{"compound": "ThGe2 (thorium germanide)", "space_group": "Cmmm", "system": "(041) surface plane", "method": "r2SCAN+rVV10", "γ_surf [J/m^2]": 1.3}
{"compound": "(110) Cu3 Nb1 Se2 Te2 surface", "space_group": "Cmm2", "method": "r2SCAN+rVV10", "semilocal electron affinity χ = E_vac − E_C [eV]": 3.40, "ionisation potential from a semi-local functional [eV]": 4.48}
{"compound": "10H-SiC", "space_group": "P3m1", "system": "interstitial Mg", "method": "the study of a defect (r2SCAN, against HSE06's band edges)", "defect formation energy for a midgap Fermi level, minimized over the allowed atomic chemical potentials [eV]": 4.83, "formation energy of the interstitial with the Fermi level at midgap, referenced to the pure element [eV]": 4.83}
{"compound": "Cu1 Ga1 Se1 Te1", "space_group": "I2_12_12_1", "method": "DD-r2SCANH with spin-orbit coupling", "theoretical VBM–CBM gap [eV]": 1.0, "observed": "Cu1 Ga1 Se1 Te1 (I-42d): band gap 1.5 eV (film, optical transmittance and reflectance)"}
{"compound": "Pb23ZnO24 (lead zinc oxide)", "space_group": "Amm2", "system": "(001) surface plane", "method": "r2SCAN+rVV10", "γ_surf [J/m^2]": 0.2}
{"compound": "Cu1 In2 P1 S2", "space_group": "I-4m2", "method": "HSE06 hybrid DFT", "theoretical VBM–CBM gap [eV]": 1.0}
{"compound": "Pd2Be", "space_group": "I4/mmm", "method": "r2SCAN meta-GGA", "mass density [g/cm^3]": 9.92, "ΔE vs. competing phases [meV/atom]": -16, "crystal binding energy relative to isolated atoms [eV/atom]": 4.50, "DOS at the Fermi level [per eV per atom]": 0.30}
{"compound": "B1 O3 Y1", "space_group": "Pnma", "method": "r2SCAN meta-GGA", "mass density [g/cm^3]": 4.09, "ΔE vs. competing phases [meV/atom]": 44, "crystal binding energy relative to isolated atoms [eV/atom]": 7.10}